- Ba2BiTaO6 (R-3), -1.5% biaxial strain in the (10-10) plane: DFT (PBEsol) lattice constant c 14.43 Å, density 8.181 g/cm³, mean distance to the nearest neighbour 2.166 Å, shortest distance from Ta to its first shell of neighbours 1.988 Å, longest distance from Ta to its first shell of neighbours 1.996 Å, strain normal to the (10-10) plane 1.518 %
- Cs2LiInCl4 (P4mm, tetragonal): DFT (PBEsol) hole mass (harmonic mean over directions) 2.871 m_e
- CuAlGeSe4 (I-4), +1% biaxial strain in the (100) plane: vdW-DF-C09 theoretical smallest direct gap 0.951 eV
- ordered W0.375Mo0.625N (P-6m2, hexagonal): r2SCAN meta-GGA volume 10.1 Å³ per atom
- AgBPb (P63/mmc, hexagonal): LAK density of states within about 0.2 eV of the Fermi level 0.169 states/eV per atom
- Fe3NiB4 (Cm, monoclinic), -1% uniaxial strain along [100]: DFT (PBE) net magnetic moment 0.20 μB per atom
- ZrTiGeSi3 (C2, monoclinic), -2% biaxial strain in the (001) plane: DFT-LDA volume 14.6 Å³ per atom
- GaAlPSb (R3m, rhombohedral), on the lattice of GaAlAsSb: DFT-LDA (remark: doubtful) density of states within about 0.2 eV of the Fermi level 0.036 states/eV per atom
- MoS2, free-standing 2D crystal: REBO (force field) (remark: without LO-TO splitting) highest zone-center phonon frequency 503 cm⁻¹
- PbZnSeTe (P3m1), on the lattice of PbCdSeTe: DFT (PBE) theoretical band gap 0.43 eV
- BaSrRu2O6 (P4/mmm), -1.5% biaxial strain in the (001) plane: DFT (PBE) density of states within about 0.2 eV of the Fermi level 0.492 states/eV per atom, energy relative to the unstrained cell 7.030 meV/atom, mean in-plane stress, positive in tension -5.596 GPa
- cubic perovskite PbSnO3: mBJ theoretical band gap 2.80 eV [experiment: PbSnO3 (Fd-3m): band gap = 2.8 eV (powder, UV-vis diffuse reflectance)]
- SrZnF4 (P4/mmm, tetragonal): HSE06 hybrid DFT theoretical band gap 6.31 eV
- CoInFeO4 (Imma, orthorhombic): r2SCAN meta-GGA net magnetic moment 0.28 μB per atom
- HfSiSe (P4/nmm): WC theoretical band gap 0.00 eV
- zinc-blende AlSb, -1.5% biaxial strain in the (001) plane: r2SCAN+rVV10 theoretical smallest direct gap 2.126 eV [experiment: AlSb (F-43m): smallest direct gap = 2.22 eV (single crystal, 300 K, p-type, electroreflectance)]